Computed values

With PBE+U, we obtain for FeHfNb2O8 in P2, No. 3 a net magnetization of 0.33 μ_B/atom.

Calculations on As2Mn4P in Cmcm, No. 63 with DFT-PBE yield a net magnetization of 1.29 μ_B/atom.

With DFT-PBE, we obtain for Cu2FeSe3 in P-6m2, No. 187 (remark: not the ground state) a net magnetization of 0.53 μ_B/atom.

With DFT-PBE, we obtain for CoGa10Y3 in Pmmm, No. 47 a net magnetization of 0.00 μ_B/atom.

With DFT-r2SCAN, we obtain for CrCsGeO4 in Pna2_1, No. 33 a net magnetization of 0.43 μ_B/atom.

Calculations on FeNaO6Sn2 in C2/c, No. 15 (spins ferromagnetic) with DFT-PBE yield a net magnetization of 0.50 μ_B/atom.

In experiments on BrCrS (orthorhombic layered van der Waals, Pmmn) at ambient pressure, the saturation moment per atom is 0.9167 μB (single crystal, in a saturating field, magnetization). With rev-vdW-DF2, we obtain for BrCrS in Pmmn, No. 59 (at 4 GPa) a net magnetization of 1.00 μ_B/atom.

With SCAN, we obtain for AuO4Pr2 in I4/mmm, No. 139 a net magnetization of 0.55 μ_B/atom.